Calculated properties

GeSb2Se4 (I-4m2) (at 1 GPa) was studied in RPBE, where its cell volume per atom equals 27 Å³/atom.

Bi6Te5Se (P3m1) (-1% biaxial strain in the (0001) plane) was studied in PBE+D3(BJ), where its cell volume per atom equals 33 Å³/atom.

Within MACE-MPA-0 (machine-learned potential), Sr3HfRuO7 (I4mm) is found to have a cell volume per atom of 14 Å³/atom.

MgCd<sub>2</sub>ZnO<sub>4</sub> (P3m1) ((0001)-plane biaxial strain: -3%) was studied in DFT (PBEsol), where its cell volume per atom equals 14 Å³/atom.

TiHfCN (P4/mmm) (uniaxial strain ∥ [001]: -1.6%) was studied in DFT (PBE), where its cell volume per atom equals 11 Å³/atom.

Within PET-OMAD-S (machine-learned potential), In<sub>8</sub>AsPSb<sub>6</sub> (Imm2) (uniaxial strain ∥ [100]: +1.5%) is found to have a cell volume per atom of 33 Å³/atom.

Sn3HfZr2O9 (Cmmm) was studied in DFT (PBEsol), where its cell volume per atom equals 14 Å³/atom.

bismuth tantalate (Pbcn) was studied in PET-OMat-S (machine-learned potential), where its cell volume per atom equals 15 Å³/atom. In the lab, BiTaO4 (Pnna) shows a volume of 13.72 Å³/atom (diffraction).